DFT results

Al4P3Sb in Amm2, -2.4% uniaxial strain along [100]
functional: r2SCAN meta-GGA
lattice constant a: 3.895 Å
lattice constant b: 8.001 Å
lattice constant c: 11.42 Å
density: 3.010 g/cm³
mean distance to the nearest neighbour: 2.399 Å
shortest distance from P to its first shell of neighbours: 2.356 Å

Tl3AsSe3 in R3m, rhombohedral, at p = 1 GPa
functional: HSE06 hybrid DFT
lattice constant a: 9.955 Å
lattice constant c: 7.129 Å
density: 7.531 g/cm³
mean distance to the nearest neighbour: 2.717 Å
shortest distance from Tl to its first shell of neighbours: 3.157 Å
longest distance from Tl to its first shell of neighbours: 3.972 Å
experiment: Tl3AsSe3 (R3m) at ambient pressure: a = 9.87, c = 7.094 Å (single crystal), density = 7.83 g/cm³

emplectite CuBiS2
functional: r2SCAN meta-GGA
lattice constant a: 6.222 Å
lattice constant b: 3.912 Å
lattice constant c: 14.46 Å
density: 6.353 g/cm³
mean distance to the nearest neighbour: 2.367 Å
shortest distance from S to its first shell of neighbours: 2.282 Å
experiment: a = 6.134, b = 3.911, c = 14.548 Å (diffraction, on the paper's own axes), density = 6.38 g/cm³ (emplectite)

intermetallic NiAl3 in C2/m, monoclinic, +2% strain applied along the [100] axis
functional: r2SCAN meta-GGA
lattice constant a: 9.065 Å
lattice constant b: 2.748 Å
lattice constant c: 4.585 Å
density: 4.170 g/cm³
mean distance to the nearest neighbour: 2.566 Å
shortest distance from Al to its first shell of neighbours: 2.537 Å
experiment: unstrained NiAl3 (ε, Pnma): density = 3.95 g/cm³

GeSi3C3Sn in R3m, rhombohedral
functional: r2SCAN meta-GGA
lattice constant a: 3.370 Å
lattice constant c: 34.24 Å
density: 4.609 g/cm³
mean distance to the nearest neighbour: 1.986 Å

RaPH in R3m, rhombohedral
functional: r2SCAN meta-GGA
lattice constant a: 5.087 Å
lattice constant c: 10.94 Å
density: 5.244 g/cm³
mean distance to the nearest neighbour: 1.946 Å
mean distance from P to its nearest neighbour: 1.441 Å

magnesium molybdenum selenide (MgMoSe4) in P2/c, monoclinic
functional: r2SCAN meta-GGA
lattice constant a: 5.883 Å
lattice constant b: 7.654 Å
lattice constant c: 6.293 Å
density: 5.112 g/cm³
mean distance to the nearest neighbour: 2.457 Å
β of the conventional cell: 90.13 °

scandium gallium nitride (Sc2GaN3) in I4/mmm, tetragonal, under biaxial strain of +1% in the (001) plane
functional: HSE06 hybrid DFT
lattice constant a: 3.165 Å
lattice constant c: 13.04 Å
density: 5.130 g/cm³
mean distance to the nearest neighbour: 2.120 Å
shortest distance from Ga to its first shell of neighbours: 2.121 Å
longest distance from Ga to its first shell of neighbours: 2.238 Å